PBE gives a (010)-oriented surface of orthorhombic Si4TiV (space group #38) (6.9 Å thick film) an E_vac − E_F of 4.6 eV. rSCAN gives a (001)-oriented surface of monoclinic tricobalt tetraselenide (Co3Se4) (space group #12) (5.3 Å thick film) (remark: doubtful) an E_vac − E_F of 5.2 eV. r2SCAN gives a (110)-oriented film of CoNiSi2 (thickness ≈ 9 Å, indexed as {110} in the underlying tetragonal cell) an E_vac − E_F of 4.9 eV. r2SCAN gives an atomically thin sheet of hexagonal tantalum diselenide (TaSe2) (space group #194) (1L) an E_vac − E_F of 5.5 eV. In the lab, TaSe2 (P63/mmc) shows a work function of 5.5 eV (film, 4 layers, in-situ ultraviolet photoemission). PBE predicts that the (11-20) surface of Si3CGe2 (space group P3m1) (5.4 Å film) has an E_vac − E_F of 4.8 eV. optB86b-vdW gives an atomically thin sheet of rhombohedral InSbSeTe2 (space group #160) (layer count 3) (remark: doubtful) an E_vac − E_F of 5.5 eV. LDA predicts that a (110)-oriented surface of cubic lanthanum hexaboride (LaB6) (space group #221) (11.7 Å thick film) has an E_vac − E_F of 5.1 eV. As measured, it has a work function of 2.5 eV (single crystal, (110) face). PBEsol predicts that a (100)-oriented surface of orthorhombic ordered Hf0.25Zr0.75N (space group #44) (7.9 Å thick film) has an E_vac − E_F of 3.8 eV.